Computed values

h-boron nitride in P6_3/mmc by r2SCAN+rVV10 → volume 8.9 Å³ per atom; vs expt.: volume 9.04 Å³/atom (diffraction)
InAl3P2As2 in Pmm2, +0.8% uniaxial strain along [100] by GLLB-SC → calculated smallest direct gap 2.409 eV
cadmium tin oxide (CdSnO2) in P4/mmm, with the lattice vectors of CdZnO2 by PBE → density of states within about 0.2 eV of the Fermi level 0.149 states/eV per atom, mean Fermi velocity 5.630 10⁵ m/s
niobium tetrabromide (NbBr4) in C2/m, ε_biax = +4.5% in the (100) plane by PBE0 → calculated band gap 2.42 eV
SnSb2Se2Te2 in R-3m, +1.6% biaxial strain in the (0001) plane by r2SCAN → volume 29.0 Å³ per atom
Cr3ZrCN3 in P3m1 by PBE (remark: doubtful: it includes the strain energy of another functional's geometry) → formation energy -0.36 eV per atom
CsRb3Se6 in Cm, -4.5% biaxial strain in the (001) plane, other dimensions held by PBEsol → electron effective mass 0.49 electron masses
intermetallic Co2PdPtCu4 in P4mm by PBE → volume 12.7 Å³ per atom
Ga2TeSe, sheet, +3% biaxial strain in its plane by r2SCAN (remark: without LO-TO splitting) → highest zone-center phonon 287 cm⁻¹
SnSi5C4Ge2 in P3m1, +3% biaxial strain in the (10-10) plane by PET-MAD-S 1.6 (machine-learned potential) → volume 14.9 Å³ per atom
hcp lanthanum, ε_biax = +1.6% in the (0001) plane by LDA → density of states within about 0.2 eV of the Fermi level 1.795 states/eV per atom, mean Fermi velocity 3.812 10⁵ m/s, mean in-plane stress, positive in tension 0.677 GPa
boron arsenide (BAs) in P6_3/mmc, ε_biax = +0.5% in the (0001) plane by LDA (remark: without LO-TO splitting) → highest zone-center phonon 831 cm⁻¹; vs expt.: unstrained BAs (zinc blende, F-43m): highest zone-centre phonon 697.7 cm⁻¹ (single crystal, Raman spectroscopy)
Zr4CoAu in I422 by MACE-MPA-0 (machine-learned potential) → volume 20.0 Å³ per atom
indium gallium aluminum phosphide (InGaAl2P4) in R3m, ε_biax = +1.5% in the (10-10) plane by GW (G₀W₀@PBE) → calculated smallest direct gap 1.978 eV
Pb8SSe4Te3 in P3m1 by LDA → hole mass (harmonic mean over directions) 0.841 m_e
titanium tantalum silicide (TiTaSi2) in Pmm2 by PET-MAD-S 1.6 (machine-learned potential) → volume 15.2 Å³ per atom
intermetallic Ag3Cu9Sn4 in Pm, [001] axis strained uniaxially by +1.5% by RPBE (remark: doubtful) → density of states within about 0.4 eV of the Fermi level 0.267 states/eV per atom, energy relative to the unstrained cell 0.817 meV/atom
Li2Be2CS in P4mm by PBE → calculated band gap 1.48 eV
L10 IrMn in P4/mmm, ε_biax = +2.4% in the (110) plane by PBE → calculated band gap 0.00 eV
ScInN2 in R-3m, +2.4% biaxial strain in the (0001) plane by PET-OMAD-S (machine-learned potential) (remark: without LO-TO splitting) → highest zone-center phonon 545 cm⁻¹
InCl in Pm-3m by PBE → volume 28.5 Å³ per atom; vs expt.: InCl (P213): volume 29.56 Å³/atom (diffraction)
hafnium titanium vanadium oxide (HfTi2VO8) in Pm, [100] axis strained uniaxially by +2.4% by r2SCAN (remark: doubtful) → shortest distance from O to its first shell of neighbours 1.799 Å
indium gallium oxide (InGaO3) in Cm, [001] axis strained uniaxially by +1% by rSCAN → calculated band gap 1.80 eV; vs expt.: unstrained InGaO3 (β-Ga2O3 type, C2/m): band gap 3.3 eV (approximate)
Ge2STe in Cm by PBEsol → volume 22.8 Å³ per atom
Nb2VMn8Al in P3m1 by PBE → calculated gap between filled and empty bands at the mesh's k-points, which can be wider than the band gap (0 if under 0.1 eV) 0.00 eV
WMoS2Te2 in P-6m2, +0.75% shear, axes [11-20] and [0001] by MACE-MPA-0+D3(BJ) (machine-learned potential) (remark: without LO-TO splitting) → highest zone-center phonon 404 cm⁻¹
hafnium vanadium sulfide (HfVS4) in Pc by PBE → volume 18.9 Å³ per atom
PbSrHfNbO6 in F-43m by PBEsol → volume 13.4 Å³ per atom
indium gallium nitride (InGaN2) in P3m1, ε_biax = +3% in the (11-20) plane by r2SCAN → energy relative to the unstrained cell 22.40 meV/atom, mean in-plane stress, positive in tension 8.886 GPa
sodium tin phosphide (NaSnP) in P6_3mc by r2SCAN → hole mass (harmonic mean over directions) 0.473 m_e
Si7Ge in P-43m, with the lattice vectors of SnSi7 by r2SCAN → calculated band gap 0.70 eV
CsCl-type AlRu by revPBE → volume 13.7 Å³ per atom; vs expt.: volume 13.39 Å³/atom (diffraction)